Compound; Space group; Case; Theory; Remark; Result; measured
cubic NiVSi; No. 216; lattice parameters set to TaNiSi values; GGA-PBEsol; -; bulk modulus 113 GPa; -
antiperovskite InLu3N; No. 221; -; GGA-PBE; -; "density 10.59 g/cm³; mean distance to the nearest neighbour 2.534 Å; lattice constant a 4.681 Å; mean distance from the Lu site to its 2 nearest neighbours 2.340 Å"; a = 4.672 Å (diffraction)
orthorhombic CuO (cupric oxide); No. 64; +1.2% isotropic strain within the (001) plane; r2SCAN+rVV10; -; density of states within about 0.2 eV of the Fermi level 0.639 states/eV per atom; -
B1 magnesium oxide; -; +2.4% isotropic strain within the (111) plane; PET-OMAD-S (machine-learned potential); -; "energy relative to the unstrained cell 12.58 meV/atom; mean in-plane stress, positive in tension 8.458 GPa"; -
Pd4SiGe3; Pm; -; SevenNet-l3i5 (machine-learned potential); -; energy of formation -0.48 eV per atom; -
orthorhombic Y2O3 (yttrium oxide); No. 60; -; GGA-PBE; -; computed smallest direct gap 4.378 eV; Y2O3 (Ia-3): optical gap = 5.61 eV (polycrystal, Tauc analysis of the UV absorption edge)
triclinic Al2GaInSb4; No. 1; P1-ordered, unlike-pair fraction 54%; GGA-PBEsol; -; energy of formation -0.09 eV per atom; -
orthorhombic TiSi (titanium monosilicide); No. 65; -; GGA-PBE; -; "density of states within about 0.2 eV of the Fermi level 0.523 states/eV per atom; mean Fermi velocity 4.523 10⁵ m/s; shear modulus (Hill average) 47.07 GPa; Young's modulus (Hill average) 126.0 GPa; Poisson's ratio (Hill average) 0.339; longitudinal speed of sound in a polycrystal 6.711 km/s"; TiSi (Pnma): Young's modulus = 264 GPa (polycrystal, nanoindentation at 50 mN)
spinel zinc chromite; -; -; MACE-MPA-0 (machine-learned potential); not the ground state; lowest optical phonon at the zone centre (negative if imaginary) 155.8 cm⁻¹; -
PbB2SiO6; R-3; -; GGA-PBE; -; energy of formation -2.16 eV per atom; -
orthorhombic SnGeO2; No. 36; -; optB88-vdW; -; volume 17.0 Å³ per atom; -
trigonal TiSiC2; No. 156; -2% isotropic strain within the (0001) plane; r²SCAN; -; volume 11.4 Å³ per atom; -
orthorhombic PtPdZr2GeSi; No. 25; lattice parameters set to Ti2PdPtGeSi values; GGA-PBEsol; -; computed band gap 1.02 eV; -
monoclinic Pb2SiGe3; No. 8; -; PET-OMat-S (machine-learned potential); -; "shear modulus (Hill average) 24.80 GPa; Young's modulus (Hill average) 62.66 GPa"; -
rhombohedral AlGaN2; No. 160; R3m-ordered, unlike-pair fraction 38%; r²SCAN; -; energy of formation -1.12 eV per atom; -
orthorhombic SiO2 (silica); No. 33; -1.5% isotropic strain within the (001) plane; vdW-DF2; doubtful; hole mass (harmonic mean over directions) 6.293 m_e; -
monoclinic Na3ScF6 (sodium hexafluoroscandate); No. 14; -; GGA-PBEsol; -; volume 13.1 Å³ per atom; volume = 13.20 Å³/atom (diffraction)
In2Ga3Sb5; I-4m2; +2.4% biaxial strain in the (001) plane; vdW-DF-cx; -; mean in-plane stress, positive in tension 1.434 GPa; -
tetragonal VTi2Hf2N5; No. 139; pressurized to 4 GPa; r²SCAN; -; density of states within about 0.2 eV of the Fermi level 0.457 states/eV per atom; -
trigonal ZnCdSSe; No. 156; -; GGA-PBEsol; -; energy of formation -0.62 eV per atom; -
rhombohedral NiCoW2Si2; No. 166; -; SevenNet-l3i5 (machine-learned potential); -; lowest optical phonon at the zone centre (negative if imaginary) 110.3 cm⁻¹; -
orthorhombic Al2GaAs3; No. 44; pressurized to 6 GPa; GGA-PBEsol; -; static permittivity 11.8; -
tetragonal CaSrAsBr; No. 123; -; GGA-PBEsol; -; energy of formation -1.54 eV per atom; -
zinc-blende boron phosphide; No. 216; +2.4% isotropic strain within the (001) plane; GW (G₀W₀@PBE); -; computed smallest direct gap 3.886 eV; BP (F-43m): smallest direct gap = 4.25 eV (film, photo- and electroreflectance)
orthorhombic PtPdZrHfSi2; No. 26; +0.8% isotropic strain within the (010) plane; CHGNet 0.3.0 (machine-learned potential); -; volume 16.6 Å³ per atom; -
tetragonal V2NdCaO5; No. 123; -; r2SCAN+rVV10; doubtful; net moment 0.69 μB per atom; -
TiNbCN; P-6m2; -; GGA-PBE; -; "density of states within about 0.2 eV of the Fermi level 0.465 states/eV per atom; mean Fermi velocity 5.065 10⁵ m/s"; -
Mo2SSe2Te; Pm; -3% uniaxial strain along [010], other dimensions held; LDA; -; computed band gap 0.63 eV; -
rhombohedral ZnMgO2; No. 166; +1.5% isotropic strain within the (0001) plane; GGA-PBE; -; computed band gap 2.33 eV; Mg0.5Zn0.5O (alloy): band gap = 4.5 eV (film, metastable solid solution)
monoclinic NbInBa4O8; No. 12; +3% isotropic strain within the (100) plane; r²SCAN; doubtful; hole mass (harmonic mean over directions) 1.744 m_e; -
monoclinic Al3GaB2As6; No. 8; -1.5% isotropic strain within the (001) plane; GGA-PBE; -; "hole mass (harmonic mean over directions) 0.222 m_e; energy relative to the unstrained cell 4.685 meV/atom; mean in-plane stress, positive in tension -2.462 GPa"; -
PdCo3; Pmmm; -; EAM (force field); without LO-TO splitting; top optical phonon 284 cm⁻¹; -